DFT results

formula & space group & theory & ΔE$_f$ [eV atom⁻¹] & observed \\
\hline
BaCaOsH6 & F-43m & PBE & -0.52 & - \\
K$_2$PbH$_2$S$_3$ & No. 1 & r²SCAN & -0.83 & - \\
NaSnAsTe & No. 156 & r²SCAN & -0.34 & - \\
K$_2$AuAs & No. 63 & vdW-DF3-opt2 & -0.55 & - \\
TiWP2 & Imm2 & r²SCAN & -0.88 & - \\
Ho$_2$Mo$_2$C$_3$ & No. 12 & r²SCAN & -0.45 & - \\
Hg$_2$GeSe & No. 164 & PBEsol & -0.10 & - \\
NbBeB & P63/mmc & r²SCAN & -0.70 & - \\
ScAu$_2$Be$_2$ & No. 139 & r²SCAN & -0.39 & - \\
tetragonal TiH$_2$ & - & r²SCAN & -0.54 & formation enthalpy -144.3 kJ/mol (298.15 K) \\
Li2AlB2 & R-3m & PBE & -0.11 & - \\
spinel CdSc$_2$Se$_4$ & - & r2SCAN+rVV10 & -1.62 & - \\
Mg$_2$Cu & No. 62 & LDA & -0.04 & Mg2Cu (Fddd): formation enthalpy -28.65 kJ/mol (calorimetry) \\
ZrTiO$_4$ & No. 7 & r²SCAN & -3.52 & ZrTiO4 (Pbcn): formation enthalpy -2024.1 kJ/mol, or -3.4964 eV/atom (298 K) \\
LaCd$_2$ & No. 191 & r²SCAN & -0.42 & - \\
InAlTe$_2$ & No. 160 & HSE06+D3 & -0.37 & - \\
B32 NaIn & - & r²SCAN & -0.25 & - \\
AuReO$_4$ & No. 152 & r²SCAN & -1.19 & - \\
YTiSi & No. 129 & r2SCAN+rVV10 & -0.75 & - \\
Tl$_6$ZrSi$_2$F$_{18}$ & No. 162 & r²SCAN & -2.96 & - \\
Ba$_2$BiScO$_5$ & No. 107 & r2SCAN+rVV10 & -2.81 & - \\
LiTlSe & No. 129 & HSE06 & -0.86 & - \\
Li2P2S6 & C2/m & r²SCAN & -0.68 & - \\
Hg2SnS4 & I-4 & r²SCAN & -0.30 & - \\
CaGe$_2$F$_6$ & No. 14 & r2SCAN+rVV10 & -2.87 & - \\
GaAlH$_6$ & No. 148 & r²SCAN & 0.09 & - \\
Li$_3$UO$_4$ & No. 139 & r2SCAN+U & -2.82 & - \\
TcN & No. 194 & r²SCAN & 0.01 & - \\
RbCdP & No. 194 & HSE06 & -0.39 & - \\
cubic antiperovskite Na$_3$HTe & - & r2SCAN+rVV10 & -0.80 & - \\
NaLaCd$_2$O$_4$ & No. 10 & HSE06 & -1.84 & - \\
Na2HgCd & Fm-3m & r²SCAN & -0.14 & - \\